Calculated properties

At the r²SCAN+rVV10 level, CoTi in Pm-3m (on the lattice of CoFe) (remark: doubtful) shows a total magnetic moment per atom of 0.44 μ_B/atom.
At the MS2 level, NiAsO3 in R3c (remark: not the ground state) shows a total magnetic moment per atom of 0.39 μ_B/atom.
According to PBE+U, LiAg<sub>2</sub>FeF<sub>6</sub> in P2<sub>1</sub>/c has a total magnetic moment per atom of 0.50 μ_B/atom.
According to DFT (r2SCAN), Fe4Co3Ni in Cmmm has a total magnetic moment per atom of 2.29 μ_B/atom.
At the DFT (PBE) level, LaGdO<sub>2</sub>S in P3m1 (+1.5% uniaxial strain along [11-20]) shows a total magnetic moment per atom of 1.40 μ_B/atom.
When YFe2 (Fd-3m) is measured, the saturation moment per atom is 1 μB (10 K, saturation magnetisation). According to DFT (PBEsol), YFe<sub>2</sub> in P6<sub>3</sub>/mmc (spins ferromagnetic) has a total magnetic moment per atom of 0.93 μ_B/atom.
According to DFT (PBEsol), YMnCo in Imma (+1% biaxial strain in the (001) plane) has a total magnetic moment per atom of 0.84 μ_B/atom.
At the DFT (r2SCAN) level, Sr<sub>2</sub>MnAl<sub>3</sub>O<sub>8</sub> in P2<sub>1</sub> shows a total magnetic moment per atom of 0.29 μ_B/atom.
At the DFT (PBEsol) level, Fe<sub>4</sub>Co in Fmmm shows a total magnetic moment per atom of 2.26 μ_B/atom.
According to DFT (PBE), TiNbO<sub>4</sub> in I-4m2 (+1.6% biaxial strain in the (001) plane, other dimensions held) has a total magnetic moment per atom of 0.11 μ_B/atom.
According to r²SCAN+rVV10, CrRuCl<sub>3</sub>Br<sub>3</sub> in R3 has a total magnetic moment per atom of 0.25 μ_B/atom.
As measured, VP0.5O2.5 (alloy, C2/c) has a saturation moment per atom of 0.0775 μB (2 K, magnetisation). According to DFT (r2SCAN), V<sub>2</sub>PO<sub>5</sub> in C2/c has a total magnetic moment per atom of 0.62 μ_B/atom.
According to r²SCAN+rVV10, PtNi<sub>2</sub> in Immm has a total magnetic moment per atom of 0.66 μ_B/atom.
At the DFT (PBEsol) level, Fe3CoB4 in Pm (-2.4% uniaxial strain along [010]) shows a total magnetic moment per atom of 0.42 μ_B/atom.
At the DFT (r2SCAN) level, Au4CoIn2Sn in Pmm2 shows a total magnetic moment per atom of 0.25 μ_B/atom.
According to DFT (PBE), Fe<sub>2</sub>CoIn in P4/mmm has a total magnetic moment per atom of 1.56 μ_B/atom.
According to PBE+U, CsGaMnO<sub>4</sub> in Imm2 has a total magnetic moment per atom of 0.43 μ_B/atom.
According to DFT (r2SCAN), HfTaTi2O8 in Pmmm (+0.5% biaxial strain in the (001) plane) has a total magnetic moment per atom of 0.08 μ_B/atom.
According to DFT (r2SCAN), NaFeAs in P4/nmm has a total magnetic moment per atom of 0.00 μ_B/atom.
According to DFT (PBE), Ti4Co5Ni in P4/mmm (remark: doubtful) has a total magnetic moment per atom of 0.37 μ_B/atom.
At the DFT (r2SCAN) level, VHf<sub>2</sub>NbO<sub>8</sub> in Cmm2 shows a total magnetic moment per atom of 0.17 μ_B/atom.
According to DFT (PBE), Mn6RuPtO2 in P4/mmm has a total magnetic moment per atom of 1.94 μ_B/atom.
According to DFT (PBEsol), HfVN<sub>2</sub> in P4/mmm (remark: not the ground state) has a total magnetic moment per atom of 0.32 μ_B/atom.
At the PBE+U level, Ca<sub>3</sub>Mn<sub>2</sub>InO<sub>8</sub> in Pmm2 shows a total magnetic moment per atom of 0.50 μ_B/atom.